DFT results

According to PBE, NaBiSn2O6 (space group P4mm, #99) has a CBM effective mass of 0.33 m_0.
At the LDA level, a free-standing 2D crystal of MgZnPI (uniaxially strained in-plane by +3%, normal to a shortest lattice vector) shows a computed E_g (direct) of 0.842 eV.
At the PBEsol level, Mn3SnN (space group Pm-3m, #221) shows an atomic volume of 11 Å3/atom.
At the PBEsol level, FeCo2Sn3 (space group Cmmm) shows a lattice parameter along the a axis of 5.256 angstrom, a cell parameter along the b axis of 8.959 angstrom, a lattice constant c of 4.236 angstrom, a density ρ of 8.823 g/cm^3 and a mean distance to the closest neighbouring atom of 2.597 angstrom.
According to PBEsol, Mg2ZnO3 (space group P-3m1, #164) ((11-20) in-plane biaxial strain of -0.5%) has a static dielectric constant ε_0 of 13.
At the r2SCAN level, L12 HfRh3 ((001) in-plane biaxial strain of -3.6%) (remark: without LO-TO splitting) shows a highest-frequency Γ mode without LO–TO splitting of 232 cm⁻¹.
According to PET-OMAD-S (machine-learned potential), Pd3Cd3Bi2 (space group Pm, #6) has a lowest zone-centre optic mode frequency (negative when imaginary) of 36.33 cm⁻¹.
According to MACE-MPA-0 (machine-learned potential), ordered BaZr0.5Ti0.5O3 (space group P4/mmm, #123) (-2.25% biaxial strain in (001), no Poisson relaxation) has an E_strain of 18.32 meV per atom and an average in-plane stress (tensile positive) of -9.778 GPa.
According to HSE06@PBE, a free-standing 2D crystal of ordered W0.5Mo0.5O3 (uniaxially strained in-plane by -2%, normal to a shortest lattice vector) (remark: doubtful) has a VBM depth below vacuum of 9.8 eV.
At the PBEsol level, TiMoCo (space group Ima2, #46) ((100) in-plane biaxial strain of +2.4%) shows a DOS within ~0.2 eV of E_F of 1.088 states/eV per atom, an E_strain of 17.47 meV per atom and an average in-plane stress (tensile positive) of 8.123 GPa.
At the HSE06@PBE level, KBiZr2O6 (space group P4/mmm, #123) shows a computed bandgap energy of 3.6 eV.
At the LDA level, ScGe2InTe5 (space group P3m1, #156) (remark: doubtful) shows a DOS within ~0.2 eV of E_F of 0.170 states/eV per atom.
At the PBEsol level, B2 RuAl (space group Pm-3m, #221) (remark: without LO-TO splitting) shows a highest-frequency Γ mode without LO–TO splitting of 322 cm⁻¹.
According to PBEsol, Pt2Au2CdGe (space group P-6m2) has a DOS within ~0.2 eV of E_F of 0.402 states/eV per atom.
According to PET-OMat-S (machine-learned potential), Mg6Zn2PN (space group P4/mmm, #123) has a formation energy per atom of -0.1 eV atom⁻¹.
At the PBEsol level, Heusler TmAu2In (space group Fm-3m, #225) shows a computed bandgap energy of 0.0 eV.
According to PBE, ScPS4 (space group I-4, #82) has a static dielectric constant ε_0 of 9.
At the PBE+D3(BJ) level, TaMo3Se8 (space group Imm2, #44) ((010) in-plane biaxial strain of +0.5%) shows an E_strain of 0.591 meV per atom and an average in-plane stress (tensile positive) of 1.048 GPa.
At the PBEsol level, NaBaTiBiO6 (space group F-43m, #216) shows a formation energy per atom of -2.1 eV atom⁻¹.
In experiments on unstrained Rb2PbO3 (Cmc21), the volume is 20.34 Å³/atom (diffraction). According to PET-MAD-S 1.6 (machine-learned potential), Rb2PbO3 (space group Cmc2_1, #36) ((001) in-plane biaxial strain of -1%) has an atomic volume of 20 Å3/atom.
At the PBEsol level, GaAl3N4 (space group P-43m) (at 4 GPa) shows a lattice parameter along the a axis of 4.378 angstrom, a density ρ of 4.089 g/cm^3 and a mean distance to the closest neighbouring atom of 1.890 angstrom.
At the PBE+U level, CSi2O6 (space group C222, #21) shows a CBM effective mass of 0.97 m_0.
At the r2SCAN level, ordered Hf0.25Zr0.25Ti0.5W2 (space group P3m1, #156) ((0001) in-plane biaxial strain of -2.4%) shows an atomic volume of 17 Å3/atom.
According to SevenNet-0 (machine-learned potential), HfWO5 (space group Pmc21) has an atomic volume of 20 Å3/atom.
At the LDA level, In4SbAlN6 (space group P3m1) shows a DOS within ~0.4 eV of E_F of 0.165 states/eV per atom.
At the MACE-MPA-0 (machine-learned potential) level, TaV3O8 (space group Amm2, #38) (uniaxial [010] strain of +0.5%) shows an E_strain of 0.124 meV per atom and a tension-positive uniaxial stress of 0.606 GPa.
According to PET-OMat-S (machine-learned potential), La4C2N5 (space group C2/m, #12) has a lowest zone-centre optic mode frequency (negative when imaginary) of 88.13 cm⁻¹.
At the PBE level, cubic K2ReBr6 (space group Fm-3m, #225) (remark: not the ground state; doubtful) shows a computed bandgap energy of 1.0 eV.
At the r2SCAN level, CoNi4Si10 (space group Immm, #71) ((100) in-plane biaxial strain of -2%) shows an atomic volume of 12 Å3/atom.
In experiments on unstrained CoCl2 (R-3m), the volume is 21.09 Å³/atom (diffraction). According to rVV10, CdCl2-type CoCl2 (space group R-3m, #166) (uniaxial [11-20] strain of -1.6%) has an atomic volume of 21 Å3/atom.
According to r2SCAN, AgInI2 (space group I4/mcm) has a computed bandgap energy of 1.1 eV.
According to HSE03, ZnFeCr4S8 (space group F-43m, #216) (remark: not the ground state) has a maximum local spin moment of 3.485 μB.